{"formula": "Ga3In8AuCs8", "sg": "R-3c", "xc": "DFT-r2SCAN", "electronic permittivity by r2SCAN": 8.90}
{"formula": "Ti4GaN3", "sg": "P63/mmc", "xc": "DFT-r2SCAN", "shear modulus [GPa]": 158, "Young's modulus [GPa]": 381}
{"formula": "SnZrNiO6", "sg": "P212121", "xc": "r²SCAN+U+rVV10", "density [g/cm³]": 6.13, "energy above competing phases [meV/atom]": 105}
{"formula": "InYBa3Sb4", "sg": "P212121", "xc": "DFT-r2SCAN", "volume [Å³ per atom]": 39.0}
{"formula": "Mo2ZrO6", "sg": "P21/c", "xc": "DFT-r2SCAN", "formation energy [eV per atom]": -2.61}
{"formula": "zinc-blende BeS", "expt.": "bulk modulus 105 GPa", "xc": "DFT-r2SCAN", "bulk modulus [GPa]": 97}
{"formula": "Ta3Fe2Si", "sg": "P2/m", "xc": "DFT-r2SCAN", "density [g/cm³]": 13.06, "energy above competing phases [meV/atom]": 28, "cohesive energy [eV/atom]": 6.65, "states at Fermi level [per eV per atom]": 0.54}
{"formula": "ZrSi2N4", "sg": "P21/c", "xc": "DFT-r2SCAN", "calculated band gap [eV]": 2.85}
{"formula": "HfGe2N4", "sg": "Pnma", "xc": "DFT-r2SCAN", "formation energy [eV per atom]": -0.66}
{"formula": "LiVWO6", "sg": "P-1", "xc": "r²SCAN+rVV10", "volume [Å³ per atom]": 11.4}
{"formula": "Au2PtCs4", "sg": "Pnma", "xc": "DFT-r2SCAN", "calculated band gap [eV]": 0.00}
{"formula": "Ag2S2O5", "sg": "P1", "xc": "r²SCAN+rVV10", "formation energy [eV per atom]": -0.94}